Formula, Space group, Case, Method, Result, measured
rutile magnesium fluoride, -, nonmagnetic calculation, DFT-r2SCAN, formation enthalpy -3.83 eV atom⁻¹, MgF2 (P42/mnm): formation enthalpy -1123.4 kJ/mol (298 K)
(0001)-oriented Nd2Ga2Te surface, R-3m, -, DFT-r2SCAN, work function Φ 4.72 eV, -
Sc4AsSe3, Pmmm, -, r²SCAN+rVV10, formation enthalpy -1.81 eV atom⁻¹, -
BOYS (Sr3Y(BO3)3), R-3, H interstitial, DFT-r2SCAN, interstitial hydrogen binding energy -2.69 eV; volume change on inserting one H atom 6.1 Å³; change in total cell magnetisation on addition of one hydrogen atom 1 μB, -
ScPtAl5, P4/mmm, (101) surface, DFT-r2SCAN, work function Φ 3.77 eV, -
Ta4AlC3, P63/mmc, -, DFT-PBEsol, compression modulus 249 GPa, bulk modulus 261 GPa (high-pressure X-ray diffraction)
(201)-oriented LaPd2Ge surface, Pnma, -, DFT-r2SCAN, work function Φ 3.65 eV, -
YbMg2Bi2, P-3m1, -, DFT-HSE06, computed lowest direct bandgap 0.83 eV, "band gap 0.3 eV (powder, thermal gap from Arrhenius fit of intrinsic resistivity)"
Heusler Co2MnSi, Fm-3m, -, DFT-r2SCAN, shear modulus G 129 GPa; elastic modulus 328 GPa, -
chalcopyrite CuInSe2, I-42d, (110) surface, "HSE06, as a correction to r²SCAN+rVV10", HSE06 E_vac − E_VBM at the most stable surface 5.58 eV; electron affinity (EA) from the HSE06 hybrid functional 4.65 eV, "CuInSe2 (I-42d): electron affinity 4.6 eV; CuInSe2 (I-42d): ionisation energy 5.65 eV (single crystal, (011) face, photoelectron spectroscopy)"
GdMoO5, P21/c, neutral Mo vacancy defect, DFT-r2SCAN, change in net magnetic moment per vacancy 2 μB, -
ilmenite NaSbO3, R-3, -, DFT-r2SCAN, compression modulus 85 GPa, -
CoIrBe2, Fm-3m, -, DFT-r2SCAN, compression modulus 204 GPa, -
Li5TaO5, C2/m, -, DFT-r2SCAN, magnetic moment 0.00 Bohr magnetons per atom, -
(10-11)-oriented MnCo5Ga4 surface, R-3m, -, DFT-r2SCAN, surface energy γ 2.06 J/m², -
ThGe2, Cmmm, (101) surface, r²SCAN+rVV10, surface energy γ 1.29 J/m², -
Hg7In5, C2/m, -, DFT-r2SCAN, formation enthalpy -0.01 eV atom⁻¹, -
V7O13, P-1, -, DFT-r2SCAN, maximum local magnetic moment 1.21 μB; saturation magnetization 0.53 T; absolute value of the spin polarization at EF 100 %; energy of the lowest non-ferromagnetic order relative to the ferromagnetic state 10 meV per magnetic atom, -
Mg2Ir5BeB2, P4/mbm, -, DFT-r2SCAN, computed energy gap 0.00 eV, -
Hf3Te, I-4, -, r²SCAN+rVV10, density 12.65 g cm⁻³; energy above the convex hull of competing phases 20 meV per atom; cohesion energy 6.06 eV atom⁻¹; density of states at the Fermi level 0.58 per eV per atom, -
Sr2Ca2As2O, I4/mmm, -, "the study of doping limits (r²SCAN+rVV10, against HSE06's band edges)", "CBM energy minus n-type Fermi-level pinning energy -0.79 eV; lowest Fermi level attainable by p-type doping, referenced to the VBM -0.55 eV; lower of the n-type and p-type doping limits -0.79 eV", -
Ba4HfO6, R-3c, -, r²SCAN+rVV10, magnetic moment 0.00 Bohr magnetons per atom, -
CeMoN2, Pnma, -, DFT-r2SCAN, energy of hydrogen adsorption with the regularized-restored SCAN (r²SCAN) functional -1.12 eV; OH adsorption energy (r2SCAN) -2.035 eV; atomic hydrogen adsorption energy minus OH adsorption energy from the r²SCAN meta-GGA 0.91 eV, -
CuIn2AsTe2, Cc, (010) surface, the study of adsorption in HSE06+D4 (starting from r²SCAN+rVV10's structures), HSE06+D4 adsorption energy of hydrogen 0.08 eV, -